DFT results

CuTi in Cmcm by PBEsol (remark: doubtful) → average Fermi velocity 2.483 10⁵ m/s
TlAuBi2 in P4/mmm by SCAN (remark: doubtful) → average Fermi velocity 7.957 10⁵ m/s
NbCo3 in Pm-3m, fixed NbRu3 cell by PBEsol → electronic DOS in a window of about ±0.2 eV centered on the Fermi energy 1.016 states/eV per atom, average Fermi velocity 2.103 10⁵ m/s, spin polarization P close to the Fermi level -86.71 %, Voigt–Reuss–Hill shear modulus 56.57 GPa, VRH-averaged elastic modulus E 138.3 GPa, C11 127.5 GPa
V2MnCoAs2 in R3m, -4.5% (11-20) biaxial strain, out-of-plane dimension fixed by HSEsol → calculated band gap E_g 0.97 eV
strontium stannate in Imma, (001)-plane biaxial strain: -1.5% by rigid-ion Morse (force field) → total energy per atom referenced to zero strain 5.595 meV per atom, ⟨σ_∥⟩ (tension positive) -4.558 GPa
ordered In0.5Ga0.5Se in R3m by SevenNet-0+D3(BJ) (machine-learned potential) → ΔH_f -0.52 eV/atom
Li3PS2Se2 in Fmm2, -1.5% uniaxial strain along [001] by PBE → atomic volume 21.7 Å3/atom
Cd3Al in P-6m2 by PBE (remark: doubtful) → electronic DOS in a window of about ±0.2 eV centered on the Fermi energy 0.346 states/eV per atom, average Fermi velocity 8.995 10⁵ m/s
w-aluminum nitride by r2SCAN+D4 → atomic volume 10.3 Å3/atom; vs experiment: volume 10.43 Å³/atom (diffraction)
cesium hexafluoroarsenate in R-3 by r²SCAN → atomic volume 17.0 Å3/atom
BiSb3Se2Te4 in R3m, (0001)-plane biaxial strain: +3% by PET-MAD-S 1.6+D3(BJ) (machine-learned potential) → total energy per atom referenced to zero strain 10.98 meV per atom, ⟨σ_∥⟩ (tension positive) 1.794 GPa
Mg4ZrSnO8 in P2/m, (001)-plane biaxial strain: +3% by HSE06@PBE → calculated minimum direct band gap 4.902 eV
HoOs2Sn2 in I4/mmm by MACE-MPA-0 (machine-learned potential) → bulk modulus 139 GPa
lanthanum lutetium oxide in P3m1, (0001)-plane biaxial strain: -0.75% by HSE06@PBE → calculated band gap E_g 6.09 eV; vs experiment: LaLuO3 (Pnma): optical gap 5.6 eV (at an unstated temperature, on a single crystal)
Fe9Co5Ni2 in P4/mmm by PET-OMat-S (machine-learned potential) → ΔH_f -0.02 eV/atom
wurtzite cadmium selenide by PBE0@PBE → calculated minimum direct band gap 2.029 eV; vs experiment: band gap 1.7 eV (hexagonal)
Ag2Pb3 in P-3m1 by r²SCAN → atomic volume 26.7 Å3/atom
PdCo in C2/m by PBE → atomic volume 13.3 Å3/atom
HfSnSe2S2, 2D sheet, -0.8% in-plane uniaxial strain perpendicular to the shortest lattice vector by PBE → total energy per atom referenced to zero strain 0.449 meV per atom, uniaxial stress (tension positive) -0.409 N/m
MnBiTe3 in C2/m, +1.5% shear strain between [001] and [010] by rev-vdW-DF2 (remark: doubtful) → electronic DOS in a window of about ±0.2 eV centered on the Fermi energy 0.269 states/eV per atom
Mn2FeNi in P4/mmm, (100)-plane biaxial strain: +1.5% by PET-MAD-S 1.6 (machine-learned potential) → total energy per atom referenced to zero strain 4.983 meV per atom, ⟨σ_∥⟩ (tension positive) 5.070 GPa
WS2, sheet by rVV10 (remark: without LO-TO splitting) → highest Γ-point phonon frequency 415 cm^-1
Mg4ZrSiO8 in C2/m by PBE → crystal density 3.705 g cm⁻³, average distance from each atom to its closest neighbor 1.916 Å, a-axis lattice constant 10.45 Å, unit-cell parameter b 5.978 Å, c-axis length 6.057 Å, cell angle beta (conventional cell) 125.3 degrees
zinc-blende CdS in F-43m, +1.5% biaxial strain in the (111) plane by TPSS → electron band mass 0.13 m_e; vs experiment: unstrained CdS (P63mc): electron mass 0.2 m_e (0 K)
Ba3PbS4 in Pm-3m by MACE-MPA-0 (machine-learned potential) → atomic volume 32.0 Å3/atom
LiInO2 in I41/amd, +1% uniaxial strain along [001] by HSE06@PBE → calculated minimum direct band gap 4.033 eV
ordered Ti0.5Zr0.5O2 in R-3m by PBEsol → ΔH_f -3.19 eV/atom; vs experiment: ZrTiO4 (orthorhombic alpha-PbO2 type, disordered, Pbcn): formation enthalpy -2015 kJ/mol (powder, 298 K, oxide-melt solution calorimetry with tabulated oxide enthalpies)
ordered Si0.5Ge0.5 in P-3m1, (11-20)-plane biaxial strain: +0.8% by Tersoff (force field) → atomic volume 21.5 Å3/atom
Mg3Cd3S5Se in P3m1 by revPBE → calculated minimum direct band gap 1.503 eV
Ba2Sr2Sn3Si5 in Cm, (001)-plane biaxial strain: -3% by revTPSS → electronic DOS in a window of about ±0.4 eV centered on the Fermi energy 0.231 states/eV per atom
gallium phosphide in P-6m2, under 1.5 GPa by r2SCAN+rVV10 → crystal density 3.849 g cm⁻³, average distance from each atom to its closest neighbor 2.239 Å, minimum Ga–neighbor distance d_min 2.239 Å; vs experiment: GaP (zincblende, F-43m) at ambient pressure: density 4.13 g/cm³ (300 K)
NbSeTe in P-3m1 by PBE+D3(BJ) → crystal density 7.087 g cm⁻³, average distance from each atom to its closest neighbor 2.657 Å, a-axis lattice constant 3.532 Å, c-axis length 12.99 Å, mean Nb-site bond distance (CN = 6) 2.693 Å